Ta3WC2 in P-3m1, P-3m1 order with 12% unlike pairs by r²SCAN → calculated band gap 0.0 eV
tetragonal chromium tantalate in I41md, tetragonal, ε_biax = +2.4% in the (110) plane by HSE06 → calculated band gap 3.7 eV [measured: unstrained CrTaO4 (alloy, P42/mnm): band gap 2.82 eV (UV-vis diffuse reflectance)]
trigonal magnesium cadmium cobalt oxide (Mg2CdCo3O6) in P3m1, trigonal by PBE → calculated band gap 0.0 eV
orthorhombic intermetallic Mo4IrPt2Ag in Pmm2, orthorhombic, ε_biax = +0.75% in the (001) plane by LDA → calculated band gap 0.0 eV
HfZrTi2Se8 in Pmm2, +2% biaxial strain in the (001) plane, other dimensions held by PBE → calculated band gap 0.0 eV
BiSb3Se2Te4, 2D slab by LDA → calculated band gap 0.6 eV
hexagonal-diamond Ge in P63/mmc, -2.25% uniaxial strain along [11-20], other dimensions held by PBE → calculated band gap 0.0 eV
CuBiCl4 in C2/m by PBEsol0 → calculated band gap 2.2 eV
monoclinic scandium cadmium tin oxide (Sc2Cd3SnO8) in Cm, monoclinic, +3% [001] uniaxial strain by PBEsol0 → calculated band gap 3.0 eV
monoclinic In4S5Se in C2, monoclinic, -0.5% [100] uniaxial strain by HSE06@PBE (remark: doubtful: the step to a band edge, which was taken from another method's bands, may not hold here) → calculated band gap 1.3 eV
monoclinic GeBiSbTe4 in C2/m, monoclinic by LDA → calculated band gap 0.0 eV [measured: GeBiSbTe4 (trigonal, R-3m): band gap 0.2 eV]
RuIrNiAl in R3m by r²SCAN → calculated band gap 0.0 eV
orthorhombic molybdenum tungsten oxide (MoWO6) in Amm2, orthorhombic, ε_biax = -1.6% in the (001) plane by PBE → calculated band gap 1.6 eV
hexagonal intermetallic CeNiPdAl3 in P63/mmc, hexagonal by PBEsol → calculated band gap 0.0 eV
TiSnSe4 in P-3m1, +1% biaxial strain in the (0001) plane by LDA → calculated band gap 0.0 eV
tetragonal Li4SrSe2Br2 in P4/mmm, tetragonal by PBEsol → calculated band gap 2.6 eV
PbAl2ZrO6 in I-42m, at 20 GPa by r²SCAN → calculated band gap 1.8 eV
Cd2Hg2Cl3I5 in Pmm2, +1% biaxial strain in the (001) plane by HSE06@PBE → calculated band gap 2.1 eV
trigonal W2SSe3 in P3m1, trigonal by PBE0@PBE → calculated band gap 1.9 eV
Ta3SnTe6 in P63/mcm by PBEsol → calculated band gap 0.0 eV
orthorhombic yttrium(III) selenide in Pnma, orthorhombic, ε_biax = +2% in the (001) plane by rev-vdW-DF2 → calculated band gap 0.4 eV
VOF3 in P21/c, +1.5% biaxial strain in the (010) plane, other dimensions held by LDA → calculated band gap 3.2 eV
monoclinic SnSiO4 in C2, monoclinic, in the GeSiO4 lattice by PBE → calculated band gap 2.7 eV
Pt2Se3Te in P-3m1, +1% biaxial strain in the (0001) plane by LDA → calculated band gap 0.0 eV